{"compound": "FeRe3Si4", "space_group": "R3", "method": "PBE", "heat of formation [eV per atom]": -0.33}
{"compound": "LaO3Y", "space_group": "C2/m", "system": "biaxial ε_∥ = -3%, (001) plane", "method": "mBJ", "harmonic mean of the directional hole effective masses [mₑ]": 2.250}
{"compound": "CaCd2Sb2", "space_group": "P-3m1", "system": "on the lattice of CaMn2Sb2", "method": "PBE", "frequency of the lowest Γ-point optical mode (negative values denote imaginary frequencies) [1/cm]": 60.00}
{"compound": "Au6STeCl2", "space_group": "C2", "method": "PBE", "mean first-shell distance at the Au site [Å]": 2.796}
{"compound": "GeO8SiSn2", "space_group": "Pmmm", "method": "HSE06@PBE", "calculated electronic band gap [eV]": 2.90}
{"compound": "Al2O6TiY", "space_group": "I-42m", "method": "PBEsol0", "largest single-site spin moment (m_max) [μ_B]": 0.757}
{"compound": "CrSi2", "space_group": "P6422", "system": "-1.2% uniaxial strain along [0001]", "lab value": "unstrained CrSi2 (C40, P6222): electron mass = 20.2 m_e (density-of-states)", "method": "PBE", "electron effective mass m* [mₑ]": 0.88}
{"compound": "Ge2As2Te5", "space_group": "P-3m1", "lab value": "a = 4.084, c = 17.01 Å (trigonal), density = 6.3 g/cm³ (trigonal, X-ray density)", "method": "rev-vdW-DF2", "cell parameter a [Å]": 4.149, "lattice parameter c [Å]": 16.68, "density [g/cc]": 6.231, "average nearest-neighbour interatomic distance [Å]": 2.915, "shortest As–X distance (X in the first shell) [Å]": 2.857, "maximum distance from As to its first-shell neighbors [Å]": 3.029}
{"compound": "VF2", "space_group": "P42/mnm", "system": "+1% biaxial strain in the (001) plane", "method": "PBEsol", "net spin moment [Bohr magnetons per atom]": 1.00}
{"compound": "MnNiP2S6", "space_group": "C2", "method": "vdW-DF-cx", "remark": "doubtful: the gap is so narrow that the bands may be inverted", "harmonic mean of the directional hole effective masses [mₑ]": 0.736}
{"compound": "AlIn3P2Sb2", "space_group": "R3m", "system": "under uniaxial strain of +1% in the [11-20] direction", "method": "SevenNet-l3i5+D3(BJ) (machine-learned potential)", "E_strained − E_unstrained [meV atom⁻¹]": 0.453, "uniaxial tensile stress (negative in compression) [GPa]": 0.518}
{"compound": "LiInBr4", "space_group": "P3m1", "method": "PBE+D3(BJ)", "density [g/cc]": 4.799, "average nearest-neighbour interatomic distance [Å]": 2.762, "cell parameter a [Å]": 4.014, "lattice parameter c [Å]": 10.94, "mean distance d_avg of the 6 nearest atoms from the Li site [Å]": 2.719}
{"compound": "rutile HfO2", "space_group": "P42/mnm", "lab value": "HfO2 (P21/c): shear modulus = 109.2 GPa (powder, sonic resonance at room temperature); HfO2 (monoclinic, P21/c): Young's modulus = 246 GPa (ceramic, 298 K)", "method": "PBE", "VRH shear modulus G [GPa]": 104.4, "VRH-averaged elastic modulus E [GPa]": 269.3, "elastic modulus C11 [GPa]": 269.1, "elastic modulus C12 [GPa]": 183.8, "elastic modulus C13 [GPa]": 144.3}
{"compound": "MgPt", "space_group": "R-3m", "lab value": "MgPt (P213): formation enthalpy = -157 kJ/mol, or -0.816 eV per atom (give or take 0.022, at 298 K, by solution calorimetry)", "method": "PBEsol", "heat of formation [eV per atom]": -0.53}
{"compound": "Al2AsIn2Sb3", "space_group": "R3m", "method": "HSEsol", "calculated min. direct gap [eV]": 0.202}
{"compound": "HfNb2CN2", "space_group": "P3m1", "system": "+2.25% shear strain between [1-100] and [0001]", "method": "r2SCAN", "average DOS within approximately ±0.2 eV of the Fermi level [states/eV per atom]": 0.393, "E_strained − E_unstrained [meV atom⁻¹]": 3.879, "σ_shear [GPa]": 4.766}
{"compound": "BaBr2ClCs", "space_group": "P4/mmm", "method": "HSE06", "calculated electronic band gap [eV]": 5.27}
{"compound": "AlBN2", "space_group": "P-6m2", "system": "P = 1.5 GPa", "method": "r2SCAN", "calculated min. direct gap [eV]": 2.785}
{"compound": "AgClS4", "space_group": "I41/a", "system": "in the AgS4Br lattice", "method": "PBEsol", "calculated electronic band gap [eV]": 0.00}
{"compound": "β-Si3N4", "space_group": "P63/m", "system": "+3% uniaxial strain along [11-20]", "method": "PET-MAD-S 1.6 (machine-learned potential)", "E_strained − E_unstrained [meV atom⁻¹]": 8.984, "uniaxial tensile stress (negative in compression) [GPa]": 9.451}
{"compound": "Ag3Ga4", "space_group": "Amm2", "method": "PET-MAD-S 1.6 (machine-learned potential)", "heat of formation [eV per atom]": 0.08}
{"compound": "Ge5Si3Sn2", "space_group": "I-4m2", "system": "biaxial ε_∥ = -2.4%, (001) plane", "method": "rSCAN", "calculated min. direct gap [eV]": 0.399}
{"compound": "InN4Sc2Y", "space_group": "Pmm2", "method": "PET-OMat-S+D3(BJ) (machine-learned potential)", "heat of formation [eV per atom]": -1.47}
{"compound": "ReSSe", "system": "isolated sheet", "method": "LDA (VWN)", "average DOS within approximately ±0.2 eV of the Fermi level [states/eV per atom]": 0.694}